We ran PBE+U on Cr4MnO10 in C2/m and found that its a-axis lattice constant is 19.98 Å, its unit-cell parameter b is 3.728 Å, its lattice constant c is 10.88 Å and its conventional unit-cell parameter β is 99.60 degrees.
We ran PBE on Nb3Co4Si7 in Cmcm and found that its a-axis lattice constant is 3.450 Å, its unit-cell parameter b is 22.41 Å and its lattice constant c is 9.927 Å.
When ReWMo2O12 in I4mm (+2.4% uniaxial strain along [001]) is calculated with PBEsol, the a-axis lattice constant is 7.482 Å, the lattice constant c is 7.955 Å, the density is 5.623 g/cm3, the mean NN distance is 1.812 Å, the shortest O–neighbor distance in the first coordination shell is 1.728 Å and the longest O–X distance (X = first-shell neighbor) is 1.908 Å.
We ran PBE on FePtPdNi in Pmm2 (+1.2% biaxial strain in the (001) plane) and found that its a-axis lattice constant is 3.802 Å, its unit-cell parameter b is 3.856 Å, its lattice constant c is 11.27 Å, its density is 12.55 g/cm3, its mean NN distance is 2.639 Å and its shortest Ni–neighbor distance in the first coordination shell is 2.568 Å.
We ran r2SCAN+D3(BJ) on ordered MoS0.5SeTe0.5 in P3m1 (P3m1 order with 31% unlike pairs) and found that its a-axis lattice constant is 3.322 Å, its lattice constant c is 13.13 Å, its density is 6.744 g/cm3 and its mean NN distance is 2.523 Å.
When zirconium silicon sulfide (ZrSiS) in P4/nmm (-0.8% biaxial strain in the (110) plane) is calculated with PBEsol, the a-axis lattice constant is 3.506 Å, the lattice constant c is 7.977 Å, the density is 5.126 g/cm3, the mean NN distance is 2.564 Å, the shortest S–neighbor distance in the first coordination shell is 2.613 Å and the longest S–X distance (X = first-shell neighbor) is 2.781 Å. In the lab, unstrained ZrSiS (P4/nmm) shows a = 3.544, c = 8.055 Å (diffraction). In the lab, unstrained ZrSiS (tetragonal, P4/nmm) shows a density of 4.96 g/cm³ (calculated from X-ray cell).
We ran PBEsol on Ti4CN3 in C2/m (-0.8% uniaxial strain along [100]) and found that its a-axis lattice constant is 9.840 Å, its unit-cell parameter b is 2.994 Å, its lattice constant c is 5.182 Å, its density is 5.423 g/cm3, its mean NN distance is 2.102 Å and its shortest Ti–neighbor distance in the first coordination shell is 2.099 Å.
When Hf3Zr3SiC2N3 in Cm (+0.8% biaxial strain in the (001) plane) is calculated with PBEsol, the a-axis lattice constant is 5.836 Å, the unit-cell parameter b is 10.09 Å, the lattice constant c is 5.725 Å, the density is 9.469 g/cm3, the mean NN distance is 2.250 Å and the shortest C–neighbor distance in the first coordination shell is 2.299 Å.